Simulation summary

compound  symmetry  system  functional  remark  result  experiment
Ga$_6$Te$_2$Se$_3$S  Cm  free-standing 2D crystal, 1 monolayer  r2SCAN+D3(BJ)  -  electron effective mass m* 0.33 m_e  -
V4CoOs3  Im-3m  -  MACE-MPA-0 (machine-learned potential)  -  formation energy per atom -0.20 eV per atom  -
Hf$_3$TiIr$_2$Al$_{16}$  I4mm  -  TM  doubtful: it includes the strain energy of another functional's geometry  formation energy per atom -0.46 eV per atom  -
Pd$_2$Co$_2$Ni$_2$Si$_2$Ge  Pm  -  PBEsol  -  density of states within about 0.4 eV of the Fermi energy 0.819 states/eV per atom; E$_{mix}$ (ref. Pd$_2$Co$_2$Ni$_2$Ge$_3$ and Pd$_2$Co$_2$Ni$_2$Si$_3$, both Amm2) -12.54 meV/atom  -
CoS$_2$O$_6$F$_2$  P$\bar{3}$  neutral vacant F site, cell size N$_{atoms}$ = 33  r2SCAN+rVV10  -  net spin magnetic moment per cell 10 μ_B; largest on-site spin moment 2.704 μ_B  -
TiNb$_3$Al$_6$Pt$_6$  Pmm2  -  r2SCAN  -  bulk modulus 181 GPa  -
Ir  P6$_3$/mmc  (0001) surface plane, 11.1 Å slab  HISS  -  calculated electronic band gap 0.00 eV  bulk Ir (phase not stated): band gap = 0 eV (metallic, no gap)
Ga$_3$NPAs  Cm  Sb replacing As (site 1 of 2), 1/6 substitution  PBEsol  -  density of states within about 0.4 eV of the Fermi energy 0.053 states/eV per atom  -
BaZrO3  I4/mcm  Na substituting for Zr, 1 in 8  DD-PBE0  -  calculated maximum gap around the Fermi energy 3.782 eV; calculated HOMO-LUMO gap 0.000 eV; net spin magnetic moment per cell 3 μ_B; largest on-site spin moment 0.458 μ_B  undoped BaZrO3 (cubic perovskite, Pm-3m): band gap = 4.74 eV (UV-visible transmittance)
MnSn$_4$  Fmmm  neutral Mn interstitial, 30-atom supercell, Mn-rich conditions  LDA  doubtful: it includes the strain energy of another functional's geometry  defect formation energy 0.44 eV  -
TiIrAl$_5$  P4/mmm  Ru replacing Ir, 1/4 substitution  HSE06  -  ΔE$_{sub}$ 0.61 eV  -
MgCuP  P6$_3$/mmc  Ga replacing Mg, doped with 25% gallium  WC+SOC  -  density of states within about 0.4 eV of the Fermi energy 0.195 states/eV per atom  -
BaCu$_2$Si  Pmmn  (100) surface plane, 4.2 Å slab  GAM  doubtful: it includes the strain energy of another functional's geometry  surface energy per unit area 0.75 J/m2  -
SrZn$_2$InGa  I4mm  (100) surface plane, 4.4 Å slab  LDA  -  WF 3.24 eV  -
SnS$_2$  I4$_1$/amd  C replacing S, 1/16 substitution  vdW-DF-cx  doubtful  calculated maximum gap around the Fermi energy 0.409 eV  SnS2 (P-3m1): band gap = 2.22 eV (single crystal, n-type, grown by chlorine vapor transport)
Zr$_2$Ru$_3$NiGe$_3$  Amm2  -  r2SCAN  -  atomic volume 15.6 Å3/atom  -